optB88-vdW run on rutile MoO₂(100) slab (space group P4₂/mnm, no. 136), 7.0 Å film finished: work function = 4.90 eV; vs expt.: MoO2 (monoclinic distorted rutile, P21/c): work function = 5.15 eV (VLEED)